Simulation summary

AgCuCl2 in P3m1, (11-20) surface, 5.9 Å film
functional: DFT-HSE06
computed bandgap: 3.14 eV

zinc-blende cadmium selenide (110) in F-43m, 8.6 Å thick film
functional: HSE06@PBE
computed bandgap: 2.15 eV
lab value: bulk CdSe (sphalerite, F-43m): band gap 1.7 eV (300 K, direct)

ZrSe3 (zirconium triselenide) in P21/m
functional: DFT-r2SCAN
remark: doubtful: the gap is so narrow that the bands may be crossed or inverted
computed bandgap: 0.11 eV
lab value: optical gap 1.25 eV (ZrSe3 type)

Hg2 Mg1 S1 Te2 in P3m1
functional: DFT-r2SCAN
computed bandgap: 0.00 eV

Cu1 Zr1 in Pm-3m
functional: DFT-PBEsol
computed bandgap: 0.00 eV

2H-SnS2 in P-3m1
functional: PBE+D2
computed bandgap: 1.20 eV
lab value: band gap 2.28 eV (single crystal, 300 K, indirect, XPS and IPES)

Au4 V1 in I4/m
functional: DFT-PBEsol
computed bandgap: 0.00 eV

Al1 N3 Sc1 Y1 (11-20) in P3m1, 9.5 Å thick film
functional: DFT-HSE06
computed bandgap: 2.01 eV

Cd1 Na1 in Pmmn
functional: DFT (LDA)
computed bandgap: 0.00 eV

Mo1 O6 W1 in Pm, 2D slab, 1-layer slab
functional: DFT-PBE
computed bandgap: 1.06 eV

B2 iron rhodium (110) in Pm-3m, 10.5 Å thick film
functional: DFT (LDA)
computed bandgap: 0.00 eV

PtS in P42/mmc, (101) surface, 18.3 Å film
functional: PBE0@PBE
computed bandgap: 2.10 eV
lab value: bulk PtS (P42/mmc): optical gap 0.8 eV (298 K)

α-Sr2VO4
functional: AM05
computed bandgap: 0.00 eV
lab value: Sr2VO4 (I4/mmm): band gap 0.2 eV (film, optical conductivity)

HfTaNbC3 in Imm2, (010) surface, 4.5 Å film
functional: DFT-r2SCAN
computed bandgap: 0.00 eV

beta-Ge3N4 in P63/m
functional: HSE06@PBE
computed bandgap: 3.27 eV

Y2ScGaN4 in R3m, (11-20) surface, 8.2 Å film
functional: DFT-HSE06
computed bandgap: 1.60 eV

As4 Sr3 (010) in Fdd2, 8.9 Å thick film
functional: SCAN
computed bandgap: 0.87 eV

S4 Se2 W3 in Cm
functional: DFT (LDA)
computed bandgap: 0.81 eV

Al1 B1 N2 (010) in Cm, 4.1 Å thick film
functional: DFT-PBEsol
computed bandgap: 1.17 eV

HfTiO4 in P21, (100) surface, 14.8 Å film
functional: DFT-HSE06
computed bandgap: 3.82 eV
lab value: HfTiO4 (orthorhombic, Pbcn): optical gap 3.42 eV (nanostructure, nanocrystalline sputtered film, allowed indirect transition, optical transmission)

orthorhombic indium monosulfide (001), 7.9 Å thick film
functional: HSE06@PBE
computed bandgap: 1.92 eV
lab value: bulk InS (Pnnm): band gap 1.9 eV (single crystal, 300 K, optical measurements)

Ti2TaPd3SiGe2 in Pm
functional: DFT-PBE
computed bandgap: 0.00 eV

rutile hafnium dioxide (001), 4.9 Å thick film
functional: DFT-PBE
computed bandgap: 2.50 eV
lab value: bulk HfO2 (amorphous): band gap 5.7 eV (electron energy loss spectroscopy)

PtSe2 (platinum diselenide), 2D slab
functional: DFT-PBEsol
computed bandgap: 1.37 eV

Ga3 In1 Se4 in Cm
functional: HSE06@PBE
computed bandgap: 1.22 eV

Sr2PH in P3m1, (11-20) surface, 6.6 Å film
functional: DFT-PBE
computed bandgap: 1.06 eV

S1 Se1 Zn2 (11-20) in P3m1, 3.9 Å thick film
functional: HSE06@PBE
computed bandgap: 3.94 eV

Ge (germanium), (110) surface, film thickness: 12.1 Å, termination: H
functional: DFT-PBEsol
remark: doubtful
computed bandgap: 0.58 eV

TiSi in Cmmm, (100) surface, 9.0 Å film
functional: revPBE
computed bandgap: 0.00 eV
lab value: bulk TiSi (Pnma): band gap 0 eV (metallic, no gap)

In6 S1 Se4 Te1 in Cm, 2D slab, 2-layer-thick film
functional: PBE+D3(BJ)
computed bandgap: 1.01 eV

Pd (palladium), slab cut parallel to the (001) plane, ~10 Å thick, outermost Pd replaced by Co
functional: DFT-PBE
computed bandgap: 0.00 eV

RuCuAl2 in P4/mmm, (110) surface, 4.3 Å film
functional: DFT (LDA)
computed bandgap: 0.00 eV